| compound | space group | case | experiment | theory | remark | result |
|---|---|---|---|---|---|---|
| Si₅C₃SnGe | Cm | - | - | PBE | - | volume 14.6 Å³ per atom |
| NaCdSb | Pnma | In substitutional on Cd, substitution level 1/8 | - | r2SCAN+rVV10 | - | energy of substitution 0.52 eV |
| PdNiSi₂ | Pmn2₁ | - | - | PBE | doubtful: it includes the strain energy of another functional's geometry | E_f -0.47 eV atom⁻¹ |
| MgZn₄S₅ | Imm2 | - | - | LDA | doubtful: it includes the strain energy of another functional's geometry | E_f -0.95 eV atom⁻¹ |
| Cs₂AgBiI₄Br₂ | I4/mmm | - | - | PBE+D3(BJ) | doubtful: the cell and its end members may not have kept one structure | mixing energy relative to Cs₂AgBiBr₆ and Cs₂AgBiI₆ in the Fm3̄m structure 4.965 meV atom⁻¹ |
| Hf₃CN₂(101̄0) slab | P3̄m1 | film 5.5 angstroms in thickness | - | PBE | doubtful: it includes the strain energy of another functional's geometry | γ_surf 2.89 J m⁻² |
| Cu3Au-type AuAg₃ | - | Pt substitutional on Au, substitution level 1/8 | - | MACE-MPA-0 (machine-learned potential) | - | energy of substitution 0.16 eV |
| Au3Mg2 | P-3m1 | Pb substituting for Mg, 16.7% Pb | - | PBEsol | - | electronic DOS in a window of about ±0.4 eV centered on the Fermi energy 0.332 states/eV per atom |
| InGaSe₂ | R3m | Pb substitutional on In, substitution level 1/7 | - | vdW-DF-C09 | doubtful | net magnetic moment of the simulation cell (spin only) 0.437 Bohr magnetons; largest single-site spin moment (m_max) 0.093 Bohr magnetons |
| InBPSb(112̄0) slab | P3m1 | film 3.9 angstroms in thickness | - | PBE | - | E_vac − E_VBM 5.13 eV |
| HfTiNi₂Sn₂(110) slab | Pmn2₁ | film 7.6 angstroms in thickness | - | r2SCAN | - | work function φ 4.01 eV |
| LiCrRu₂(110) slab | Fm3̄m | film 6.2 angstroms in thickness | - | MACE-MPA-0 (machine-learned potential) | - | γ_surf 1.84 J m⁻² |
| wurtzite BP | P63mc | (10-10) surface, 11.0 Å film | BP (F-43m): smallest direct gap = 4.25 eV (film, photo- and electroreflectance) | LDA | - | calculated min. direct gap 1.462 eV |
| Sc₃In₂N₅(100) slab | C2/m | film 9.3 angstroms in thickness | - | PET-OMAD-S (machine-learned potential) | - | γ_surf 2.84 J m⁻² |
| Si₃GeSn₂ | Imm2 | - | - | PET-OMat-S (machine-learned potential) | without LO-TO splitting | highest optical phonon frequency at Γ 425 1/cm |
| SnGe3Se2Te2 | Pm | neutral Te-on-Se antisite (3-fold site), 32-atom cell, from the pure elements | - | PBE | - | defect formation energy 0.37 eV |
| WNiSi | Amm2 | Au substituting for Ni (next to 6 Si), 25% Au | - | PBEsol | - | electronic DOS in a window of about ±0.4 eV centered on the Fermi energy 0.619 states/eV per atom |
| In2Al3P2As3 | Cm | neutral Al vacancy (next to 1 As and 3 P), 30-atom cell | - | LDA | doubtful | net magnetic moment of the simulation cell (spin only) 0.997 Bohr magnetons |
| Ti₃NbC₂ | Imm2 | - | - | WC | - | electronic DOS in a window of about ±0.4 eV centered on the Fermi energy 0.620 states/eV per atom |
| B1 lithium hydride(110) slab | - | film 9.8 angstroms in thickness | - | PBE+D4 | - | γ_surf 0.92 J m⁻² |
| LuOs₂Si₂(100) slab | I4/mmm | film 6.2 angstroms in thickness | - | PBE | doubtful: it includes the strain energy of another functional's geometry | γ_surf 2.48 J m⁻² |
| fcc lanthanum metal | Fm3̄m | neutral monovacancy, 36 atoms per supercell | - | PBEsol | - | electronic DOS in a window of about ±0.4 eV centered on the Fermi energy 1.620 states/eV per atom |
| B1 indium mononitride(110) slab | - | film 11.7 angstroms in thickness | - | PET-OMAD-S (machine-learned potential) | - | γ_surf 1.67 J m⁻² |
| ilmenite lithium metaniobate(0001) slab | - | film 18.9 angstroms in thickness | bulk LiNbO3 (R3c): smallest direct gap = 3.8 eV (single crystal, optical absorption) | HSE06@PBE | - | calculated min. direct gap 5.927 eV |
| wurtzite LiBr | P63mc | (10-10) surface, 3.6 Å film | - | PBEsol | - | average nearest-neighbor distance 2.440 angstrom; slab thickness d between the centres of the outermost atoms 1.657 angstrom; min. internuclear distance 2.440 angstrom |
| Al₂SbP(112̄0) slab | R3m | film 8.2 angstroms in thickness | - | PBE+D2 | - | calculated min. direct gap 1.208 eV |
| In₂AlAs₂Sb | Imm2 | Ge substitutional on In (next to 4 As), substitution level 1/10 | - | PBE+D3(BJ) | doubtful: it includes the strain energy of another functional's geometry | energy of substitution 0.78 eV |
| In₃AlGa₂P₃As₃(101̄0) slab | P31m | film 12.3 angstroms in thickness | - | PBE+D3(BJ) | - | calculated E_gap 1.07 eV |
| HfCoNiSi₂ | I4̄m2 | - | - | PBE | - | lattice parameter along the a axis 3.735 angstrom; unit-cell parameter c 9.696 angstrom; density 8.650 g/cm^3; average nearest-neighbor distance 2.382 angstrom; min. internuclear distance 2.257 angstrom |
| hafnium trialuminide | C2/m | neutral Al on the Hf site, Hf-rich limit, 32-atom supercell | - | PBE | doubtful: it includes the strain energy of another functional's geometry | defect formation energy 2.93 eV |
| RbC₂N₃ | - | (100) thin film, ~9 Å thick | - | PBE0@PBE | - | calculated E_gap 6.40 eV |
| Cr₂I₅Cl | - | two-dimensional (2D) nanosheet | - | PBE | - | average nearest-neighbor distance 2.604 angstrom; vertical distance between the top and bottom atoms 3.255 angstrom; lattice parameter along the a axis 6.976 angstrom; cell parameter along the b axis 11.66 angstrom; average distance between Cl and its 2 nearest neighbours 2.395 angstrom; average distance between I and its 2 nearest neighbours 2.732 angstrom |